DFT results

zincblende CdTe (F-43m) | PBE | V/N: 36.3 Å^3/atom; vs measured: volume = 34.01 Å³/atom (diffraction)
monoclinic HfZr2Ti2N5 (C2/m), point defect Ta_Zr, 16.7% Ta doping | PBE | electronic density of states near the Fermi level (within about 0.4 eV): 0.416 states/eV per atom
(010)-oriented orthorhombic CdZnSe2 surface (Pmc21), slab thickness = 21.6 Å | HSE06@PBE | computed Eg (direct): 1.937 eV; vs measured: bulk CdZnSe2 (alloy, F-43m): band gap = 2.1 eV (experimental value quoted from Adachi's 2009 compilation)
rocksalt TiN (Fm-3m) | LDA | electronic density of states near the Fermi level (within about 0.4 eV): 0.393 states/eV per atom
zincblende SnC | PBE (remark: doubtful) | static dielectric constant ε0: 15.2
tetragonal HfZrO4 (P-4m2), point defect Vac_Hf (q = 0), 24-site supercell | PBE | computed max. energy gap near EF: 3.099 eV | computed HOMO-LUMO gap: 0.139 eV
tetragonal Sc2AlN3 (P4/mmm), point defect Se_N (next to 2 Al and 4 Sc), 1 out of 24 | r2SCAN | computed max. energy gap near EF: 0.648 eV | computed HOMO-LUMO gap: 0.000 eV
B2 RuSi, point defect Pd_Ru, 12.5% Pd doping | AM05 | electronic density of states near the Fermi level (within about 0.4 eV): 0.358 states/eV per atom
(11-20)-oriented rhombohedral Pb3CdS4 surface (R-3m), slab thickness = 8.2 Å | PBEsol | electron affinity (EA): 3.39 eV
ZrOS (P213), (001) surface, 5.7 Å film | HSE06@PBE | electron affinity (EA): 2.59 eV
rhombohedral CdSnAs2 (R-3m), point defect Al_Cd, 1 out of 7 | PBEsol | substitution energy E_sub: -0.54 eV
trigonal Co2Cu (P-3m1) | PBE (remark: doubtful: it includes the strain energy of another functional's geometry) | ΔHf: 0.10 eV per atom
orthorhombic Hf3ZrC2N2 (Pmm2) | r2SCAN | electronic density of states near the Fermi level (within about 0.4 eV): 0.188 states/eV per atom
cubic LaB6 (Pm-3m) | RPBE (remark: doubtful) | electronic density of states near the Fermi level (within about 0.4 eV): 0.132 states/eV per atom
CoNiSi (F-43m), Bi substituting for Si, 1 in 8 | PBEsol | cell length a: 5.365 Å | avg. dopant–NN distance (4 neighbors): 2.464 Å | relative change in volume per atom: 4.410 %
shandite Ni3Sn2S2, point defect Sn_S (q = 0), 28-site supercell | PBE | mean radial shift ⟨Δr⟩ of the defect's first neighbours (negative if inward): 0.094 Å | maximum displacement of a host atom from its unrelaxed position: 0.259 Å
(11-20)-oriented trigonal CrMo3C2N2 surface (P-3m1), slab thickness = 4.2 Å | LDA | vacuum work function: 4.52 eV
InGa2N3 (Cmc21) | PBE+D3 | ΔHf: -0.33 eV per atom
MgTe, (10-10) film, about 7 Å thick | PBE | computed electronic band gap: 1.51 eV
MgZnNi4O8 (I-4) | PBEsol | net spin moment: 0.28 μB per atom
ZrNbFe4 (F-43m), neutral Nb-on-Fe antisite, 24-atom cell | PBE (remark: doubtful) | total spin moment per cell: 19.99 μ_B
InGaAl2O6 (R3), neutral In vacancy, 40-atom cell | PBE | total spin moment per cell: 2.999 μ_B | maximum atom-resolved spin moment: 0.420 μ_B
Sr3Zn6Sb2As4 (C2/m) | PBEsol | ΔHf: -0.58 eV per atom
rhombohedral AlGa3O6 (R3) | PBEsol | computed max. energy gap near EF: 3.319 eV | computed HOMO-LUMO gap: 3.319 eV; vs measured: Al0.5Ga1.5O3 (alloy, monoclinic beta, C2/m): band gap = 5.15 eV (film, XPS energy loss onset)
trigonal HfZrS4 (P-3m1) | MACE-MPA-0+D3(BJ) (machine-learned potential) | V/N: 21.8 Å^3/atom
Janus SnSSe, two-dimensional crystal, 2L | r²SCAN+D3(BJ) (remark: doubtful) | electron affinity (EA): 5.07 eV
(010)-oriented orthorhombic GeSi3 surface (Pmc21), 20.1-Å-thick slab passivated with hydrogen | SCAN | computed electronic band gap: 0.79 eV
monoclinic Hf2SSe3 (Pm), two-dimensional crystal, 3L | HSE06@PBE | computed Eg (direct): 1.454 eV; vs measured: bulk Hf2SSe3 (alloy, P-3m1): band gap = 1.35 eV (300 K, optical absorption edge)
orthorhombic GeSiO4 (P21212) | PBE | cell length a: 4.236 Å | unit-cell edge length b: 4.682 Å | c: 5.256 Å
Pb3S2Se (I4/mmm), (110) surface, 11.9 Å film | PBE0@PBE | electron affinity (EA): 2.82 eV
HfZrN2 (P-6m2) | PET-OMat-S (machine-learned potential) | K0: 237 GPa
monoclinic CrPAs (C2/m) | r2SCAN (remark: doubtful: it includes the strain energy of another functional's geometry) | ΔHf: -0.19 eV per atom